First-principles data

| Formula | Symmetry | System | Method | Computed band-gap energy [eV] | experiment |
|---|---|---|---|---|---|
| 2H-S2Sn | - | - | GW (G₀W₀@PBE) | 2.02 | band gap 2.29 eV (300 K, piezoreflectance) |
| O3SnSr | P4/mbm | - | revPBE | 1.47 | O3SnSr (perovskite, Pnma): optical gap 4.06 eV |
| AlBNP | P-6m2 | - | PBE0 | 1.10 | - |
| Sn2CSiO8 | C2 | +2% biaxial strain in the (100) plane | HSE06@PBE | 4.18 | - |
| TeTl | I4/mcm | -1% biaxial strain in the (100) plane | DFT-PBE | 0.00 | - |
| SiO2 | Cc | +3% uniaxial strain along [010] | DFT-PBE | 5.44 | unstrained SiO2 (α-quartz, P3121): band gap 8.9 eV |
| F12MnSb2 | - | free-standing 2D crystal, +1.5% uniaxial strain in its plane, at right angles to a shortest lattice vector | HSE03 | 4.42 | - |
| HgAl2Te4 | I-4 | at 2 GPa | hybrid DFT (HSE06) | 1.78 | - |
| Cl6W | Im-3m | +1% biaxial strain in the (001) plane, other dimensions held | rev-vdW-DF2 | 1.80 | - |
| Lu2ScAlO6 | I4/m | at 4 GPa | DFT (r2SCAN) | 4.13 | - |
| ordered ScTa0.5Nb0.5O4 | P2 | - | hybrid DFT (HSE06) | 5.24 | - |
| CaCdCl4 | C2/m | - | PBEsol+D3 | 3.92 | - |
| As2Br2MnV | Pm | at 1.5 GPa | DFT (r2SCAN) | 0.00 | - |
| Se | P3121 | - | PBE+D3(BJ) | 0.42 | band gap 1.8 eV (hexagonal selenium, quoted experimental value) |
| ordered In0.5Ga0.25Al0.25N | I-42m | - | HSE06@PBE | 1.66 | - |
| Ti3Cu | Pm-3n | on the lattice of Ti3Au | LAK | 0.00 | - |